At the r²SCAN level, tetragonal KLaF$_4$ (potassium lanthanum fluoride) (I4$_1$/amd) shows an electronic contribution to the dielectric constant from r2SCAN of 2.26.
According to r2SCAN+rVV10, cubic Ca$_2$AuBi intermetallic (Fm$\bar{3}$m) has a computed bandgap energy of 0.2 eV.
According to r2SCAN+rVV10, cubic Cs$_2$S (cesium sulfide) (Fm$\bar{3}$m) has a computed bandgap energy of 2.2 eV.
According to r²SCAN, orthorhombic SrZnBiSb (strontium zinc bismuth antimonide) (Pnma) has a net magnetic moment μ of 0.0 Bohr magnetons per atom.
At the PBEsol level, cubic ZrMnIr$_2$ intermetallic (Fm$\bar{3}$m) (remark: metallic, and in good metals electrons carry most of the heat) shows a mean sound velocity (Debye average) of 2.39 km/s, a maximum sound velocity over all directions of 5.13 km/s, a minimum sound velocity over all directions of 1.45 km/s, a characteristic acoustic impedance of the polycrystalline material of 65.7 MRayl and a minimum lattice thermal conductivity at 300 K (Cahill model) of 0.74 W/(m·K).
According to PBE, rhombohedral SrAg$_4$As$_2$ (strontium silver arsenide) (R$\bar{3}$m) has a density ρ of 7.41 g/cm³, a formation energy ΔE$_{cp}$ relative to the most competing phases of 22 meV per atom, a cohesion energy of 2.84 eV atom⁻¹ and a DOS(E$_F$) of 0.101 per eV per atom.
According to optB86b-vdW, orthorhombic TlTbF$_6$ (thallium terbium fluoride) (Amm2) has a formation enthalpy of -3.1 eV atom⁻¹.
At the PBE0 level, CLYC (YLiCs$_2$Cl$_6$) shows a computed smallest direct band-gap energy E$_g$,dir of 7.15 eV and a density ρ of 3.26 g/cm³. Experimentally, it has a band gap of 7.5 eV (estimate from optical spectroscopy) and a density of 3.31 g/cm³.